With DFT (PBEsol), we obtain for Ruddlesden-Popper CoLa2O4 (I4/mmm, tetragonal) a cell volume per atom of 13.9 Å3/atom. When CoLa2O4 (Cmce) is measured, the volume is 13.50 Å³/atom (diffraction).
Calculations on LaCrSb3 (Pbcm) with SevenNet-l3i5 (machine-learned potential) yield a cell volume per atom of 25.9 Å3/atom.
With PET-OMat-S (machine-learned potential), we obtain for CdCu (Pm-3m, cubic) a cell volume per atom of 16.3 Å3/atom.
Calculations on HfAl2SrO6 (R32, rhombohedral) (pressurized to 16 GPa) with DFT (r2SCAN) yield a cell volume per atom of 9.5 Å3/atom.
Calculations on GaCuBaP2 (I-4m2, tetragonal) with SevenNet-0 (machine-learned potential) yield a cell volume per atom of 21.0 Å3/atom.
Calculations on θ-Al2O3 (biaxial ε_∥ = +4.5%, (001) plane) with PET-OMat-S (machine-learned potential) yield a cell volume per atom of 10.4 Å3/atom. Experimentally, unstrained Al2O3 (C2/m) has a volume of 9.37 Å³/atom (diffraction).
Calculations on In8Te2Se3S3 (P3m1) with PBEsol+D3(BJ) yield a cell volume per atom of 27.4 Å3/atom.
Calculations on Co2PdPtSi4 (Pm, monoclinic) with DFT (PBE) yield a cell volume per atom of 13.4 Å3/atom.
With DFT-LDA, we obtain for TiO2-B (biaxial ε_∥ = +1.6%, (001) plane) a cell volume per atom of 11.8 Å3/atom. Experiment gives unstrained TiO2 (P42/mnm) a volume of 10.39 Å³/atom (300 K, diffraction).
Calculations on ordered Hf0.5Zr0.5NbO4 (Pmm2, orthorhombic) with DFT (PBEsol) yield a cell volume per atom of 10.6 Å3/atom.
With DFT (r2SCAN), we obtain for ordered W0.5Mo0.5N (Imm2, orthorhombic) (-2% [100] uniaxial strain) a cell volume per atom of 10.1 Å3/atom.
With PET-MAD-S 1.6 (machine-learned potential), we obtain for Ga5AlP6 (Cm, monoclinic) a cell volume per atom of 20.3 Å3/atom.
Calculations on LiAlH4 (P-43m) (-0.75% biaxial strain in the (110) plane) with DFT (PBEsol) yield a cell volume per atom of 10.7 Å3/atom. As measured, unstrained LiAlH4 (P21/c) has a volume of 11.47 Å³/atom (diffraction).
Calculations on InGa2As2Sb (P3m1) (+4.5% biaxial strain in the (0001) plane) with MACE-MPA-0 (machine-learned potential) yield a cell volume per atom of 29.7 Å3/atom.
With DFT (PBE), we obtain for LaYPt4Si4 (P4mm) a cell volume per atom of 18.0 Å3/atom.
Calculations on ordered SnS0.4Se0.4Te0.2 (Imm2, orthorhombic) with DFT (PBEsol) yield a cell volume per atom of 26.2 Å3/atom.